First-principles data

At the PBEsol level, lonsdaleite (C) (P63/mmc) shows a GH of 535.5 GPa, a VRH Young's modulus of 1153 GPa, an elastic constant C11 of 1224 GPa, an elastic constant C12 of 109.3 GPa and an elastic constant C13 of 19.24 GPa. Measurements on C (diamond, Fd-3m) find a shear modulus of 520 GPa and a Young's modulus of 1141 GPa (indenter tip).
At the MACE-MPA-0 (machine-learned potential) level, TaZrSi2 (#47) shows a GH of 54.62 GPa, a VRH Young's modulus of 145.3 GPa, a νH of 0.330, a longitudinal sound velocity vl (polycrystalline) of 5.154 km s⁻¹, an aggregate shear-wave velocity VS of 2.597 km s⁻¹ and a θD^el of 338.3 K.
At the PET-OMAD-S+D3(BJ) (machine-learned potential) level, SnPtS4 (P-3m1) (remark: doubtful: it relaxed to a cell whose proportions differ from the given one's by over 8%) shows a GH of 32.34 GPa, a VRH Young's modulus of 82.40 GPa, an elastic constant C11 of 172.5 GPa, an elastic constant C12 of 62.61 GPa, an elastic constant C13 of 43.33 GPa and an elastic constant C33 of 45.11 GPa.
At the PET-OMAD-S (machine-learned potential) level, SnMgC2N4 (#12) shows a GH of 28.36 GPa and a VRH Young's modulus of 75.99 GPa.
According to EAM (force field), TiWCu6 (Pmm2) has a GH of 37.32 GPa, a VRH Young's modulus of 99.52 GPa, a νH of 0.334, a longitudinal sound velocity vl (polycrystalline) of 3.950 km s⁻¹, an aggregate shear-wave velocity VS of 1.974 km s⁻¹ and a θD^el of 278.4 K.
At the PBEsol level, ordered Ga0.5Al0.5N (#156) shows a GH of 112.5 GPa, a VRH Young's modulus of 283.0 GPa, an elastic constant C11 of 361.2 GPa, an elastic constant C12 of 132.5 GPa and an elastic constant C13 of 98.94 GPa.
At the PET-OMat-S (machine-learned potential) level, bcc Fe (Im-3m) shows a GH of 81.41 GPa, a VRH Young's modulus of 199.9 GPa, an elastic constant C11 of 203.6 GPa, an elastic constant C12 of 81.94 GPa, an elastic constant C44 of 98.91 GPa and a νH of 0.228. As measured, Fe (Im-3m) has a shear modulus of 83 GPa (bcc), a Young's modulus of 207 GPa (α, bcc, 298 K), a C11 of 237 GPa (α, bcc, single crystal, 298 K), a C12 of 141 GPa (α, bcc, single crystal, 298 K), a C44 of 116 GPa (α (ferrite), single crystal) and a Poisson's ratio of 0.29 (polycrystal, 295 K).
According to PET-OMat-S (machine-learned potential), half-Heusler NiGdSb has a GH of 54.47 GPa, a VRH Young's modulus of 134.9 GPa, an elastic constant C11 of 180.6 GPa, an elastic constant C12 of 38.39 GPa, an elastic constant C44 of 45.54 GPa and a νH of 0.238.
At the MACE-MPA-0 (machine-learned potential) level, SnN (#225) shows a GH of 58.83 GPa, a VRH Young's modulus of 156.7 GPa, an elastic constant C11 of 253.2 GPa, an elastic constant C12 of 106.1 GPa, an elastic constant C44 of 50.65 GPa and a νH of 0.332.
According to PBE, In2GaN3 (#156) (remark: doubtful) has a GH of 60.23 GPa, a VRH Young's modulus of 156.9 GPa, an elastic constant C11 of 212.2 GPa, an elastic constant C12 of 95.86 GPa, an elastic constant C13 of 79.74 GPa and an elastic constant C33 of 256.4 GPa.
According to LDA, ordered Sn0.25Si0.25Ge0.5 (#25) has a GH of 46.17 GPa, a VRH Young's modulus of 113.0 GPa, a νH of 0.223, a theoretical Vickers hardness (Hv, empirical model) of 6.972 GPa, a longitudinal sound velocity vl (polycrystalline) of 5.045 km s⁻¹ and an aggregate shear-wave velocity VS of 3.011 km s⁻¹.
According to rigid-ion Morse (force field), SnLi8O6 (#185) has a GH of 21.16 GPa, a VRH Young's modulus of 59.39 GPa, an elastic constant C11 of 125.2 GPa, an elastic constant C12 of 100.9 GPa, an elastic constant C13 of 75.87 GPa and an elastic constant C33 of 165.1 GPa.
At the spline MEAM (force field) level, Si (Ia-3) shows a GH of 83.09 GPa, a VRH Young's modulus of 213.4 GPa, a total-energy difference E − E_Cmcm of -35.09 meV per atom, a νH of 0.284, a theoretical Vickers hardness (Hv, empirical model) of 12.55 GPa and a longitudinal sound velocity vl (polycrystalline) of 10.08 km s⁻¹. As measured, Si (Fd-3m) has a shear modulus of 66.2 GPa and a microindentation hardness of 1150 kgf/mm². As measured, Si (amorphous) has a Poisson's ratio of 0.22 (298 K). As measured, Si (cubic, Fd-3m) has a longitudinal speed of sound of 9 km/s. As measured, Si (phase not stated) has a Young's modulus of 170 GPa (polycrystal, 298 K, polysilicon, uncertainty 10 GPa).
According to MEAM (force field), CuCo3 (#164) has a GH of 74.43 GPa, a VRH Young's modulus of 196.9 GPa, an elastic constant C11 of 306.0 GPa, an elastic constant C12 of 137.4 GPa, an elastic constant C13 of 120.8 GPa and an elastic constant C33 of 300.9 GPa.
At the PET-OMAD-S (machine-learned potential) level, Li3PS2Se2 (#111) (ordered Cmm2 structure with 57% unlike-atom pairs) shows a GH of 10.51 GPa, a VRH Young's modulus of 28.37 GPa, a maximum zone-centre vibrational frequency of the computational cell of 532.8 cm^-1, a νH of 0.350, a longitudinal sound velocity vl (polycrystalline) of 4.074 km s⁻¹ and an aggregate shear-wave velocity VS of 1.958 km s⁻¹.
At the MACE-MPA-0 (machine-learned potential) level, InZnMn6C2 (#123) shows a GH of 83.99 GPa, a VRH Young's modulus of 212.0 GPa, an elastic constant C11 of 261.0 GPa, an elastic constant C12 of 93.44 GPa, an elastic constant C13 of 91.83 GPa and an elastic constant C33 of 258.8 GPa.
According to MACE-MPA-0 (machine-learned potential), Sn2GeSiO8 (#82) has a GH of 48.83 GPa, a VRH Young's modulus of 135.0 GPa, an elastic constant C11 of 358.8 GPa, an elastic constant C12 of 202.7 GPa, an elastic constant C13 of 131.9 GPa and an elastic constant C33 of 196.9 GPa.
According to GFN1-xTB (tight binding), In2Ga2AlP5 (R3m) has a GH of 32.14 GPa, a VRH Young's modulus of 83.69 GPa, an elastic constant C11 of 115.4 GPa, an elastic constant C12 of 49.73 GPa, an elastic constant C13 of 42.03 GPa and an elastic constant C33 of 136.5 GPa.
According to MACE-MPA-0 (machine-learned potential), CoNiIn2 (P4/mmm) has a GH of 47.39 GPa, a VRH Young's modulus of 126.0 GPa, an elastic constant C11 of 155.9 GPa, an elastic constant C12 of 105.1 GPa, an elastic constant C13 of 106.8 GPa and an elastic constant C33 of 158.9 GPa.
According to PET-OMat-S (machine-learned potential), Ti6BSnSi (#174) has a GH of 78.48 GPa, a VRH Young's modulus of 196.3 GPa, an elastic constant C11 of 233.3 GPa, an elastic constant C12 of 81.62 GPa, an elastic constant C13 of 89.72 GPa and an elastic constant C33 of 194.9 GPa.
At the PET-OMat-S (machine-learned potential) level, Al6SbAs5 (#156) shows a GH of 37.02 GPa, a VRH Young's modulus of 92.92 GPa, an elastic constant C11 of 117.3 GPa, an elastic constant C12 of 37.82 GPa, an elastic constant C13 of 32.16 GPa and an elastic constant C33 of 129.6 GPa.
At the PBE level, Na2NiF6 (Fm-3m) shows a GH of 13.85 GPa, a VRH Young's modulus of 35.73 GPa, an elastic constant C11 of 45.59 GPa, an elastic constant C12 of 19.80 GPa and an elastic constant C44 of 14.52 GPa.
At the PET-MAD-S 1.6+D3(BJ) (machine-learned potential) level, cubic spinel Ge3N4 shows a GH of 173.4 GPa, a VRH Young's modulus of 419.6 GPa, an elastic constant C11 of 390.5 GPa, an elastic constant C12 of 166.6 GPa, an elastic constant C44 of 232.4 GPa and a νH of 0.210. Experimentally, it has a shear modulus of 188 GPa (laser ultrasonics).
At the PBEsol level, PbSi7 (#6) shows a GH of 42.74 GPa, a VRH Young's modulus of 108.6 GPa, a νH of 0.271, a longitudinal sound velocity vl (polycrystalline) of 5.961 km s⁻¹, an aggregate shear-wave velocity VS of 3.343 km s⁻¹ and a θD^el of 395.8 K.
According to PBE, cubic Y2O3 (Ia-3) has a GH of 62.66 GPa, a VRH Young's modulus of 163.3 GPa, an elastic constant C11 of 208.9 GPa, an elastic constant C12 of 102.5 GPa and an elastic constant C44 of 69.89 GPa. In experiments on Y2O3 (Ia-3), the shear modulus is 66.3 GPa (single crystal, 295 K, Brillouin spectroscopy), the Young's modulus is 181.1 GPa (polycrystal, 293 K), the C11 is 223.6 GPa (single crystal, 295 K, Brillouin spectroscopy), the C12 is 101 GPa (cubic, single crystal, 298 K) and the C44 is 74.6 GPa (single crystal, 295 K, Brillouin spectroscopy).
At the SevenNet-l3i5 (machine-learned potential) level, CoFe3B4 (#6) shows a GH of 95.95 GPa and a VRH Young's modulus of 254.8 GPa.
At the PBE level, wurtzite ZnS (P63mc) (started as wurtzite) shows a GH of 32.66 GPa, a VRH Young's modulus of 84.84 GPa, an elastic constant C11 of 116.4 GPa, an elastic constant C12 of 52.45 GPa and an elastic constant C13 of 39.63 GPa. When it is measured, the shear modulus is 33.3 GPa (single crystal), the Young's modulus is 87.3 GPa (single crystal), the C11 is 122 GPa (single crystal, ultrasonic), the C12 is 66.3 GPa and the C13 is 50.9 GPa.
At the PBE level, PbS (#225) (lattice fixed to that of PbSe) shows a GH of 24.10 GPa, a VRH Young's modulus of 58.03 GPa, an elastic constant C11 of 73.42 GPa, an elastic constant C12 of 12.25 GPa and an elastic constant C44 of 20.54 GPa. In the lab, unstrained PbS (cubic, Fm-3m) shows a C12 of 29.8 GPa. In the lab, unstrained PbS (galena, Fm-3m) shows a shear modulus of 31.9 GPa (298 K, isotropic average) and a C44 of 25 GPa (single crystal, 298 K). In the lab, unstrained PbS (rock salt, Fm-3m) shows a Young's modulus of 70.2 GPa (ultrasonic sound velocity) and a C11 of 127 GPa (300 K).
According to PBE, NaCl-type NaH has a GH of 19.38 GPa, a VRH Young's modulus of 45.54 GPa, an elastic constant C11 of 43.97 GPa, an elastic constant C12 of 13.05 GPa and an elastic constant C44 of 22.53 GPa.
According to optB88-vdW, HfTe2 (#205) has a GH of 26.46 GPa, a VRH Young's modulus of 70.46 GPa, an E − E_1T of 308.0 meV per atom, a νH of 0.331, a longitudinal sound velocity vl (polycrystalline) of 3.626 km s⁻¹ and an aggregate shear-wave velocity VS of 1.821 km s⁻¹.
At the PBEsol level, GaAlBi2 (R3m) shows a GH of 21.44 GPa, a VRH Young's modulus of 55.06 GPa, an elastic constant C11 of 75.07 GPa, an elastic constant C12 of 28.54 GPa, an elastic constant C13 of 24.16 GPa and an elastic constant C33 of 79.24 GPa.
According to SevenNet-0 (machine-learned potential), GaScO3 (#148) has a GH of 73.10 GPa, a VRH Young's modulus of 194.3 GPa, an elastic constant C11 of 308.2 GPa, an elastic constant C12 of 157.7 GPa, an elastic constant C13 of 127.4 GPa and an elastic constant C33 of 275.8 GPa.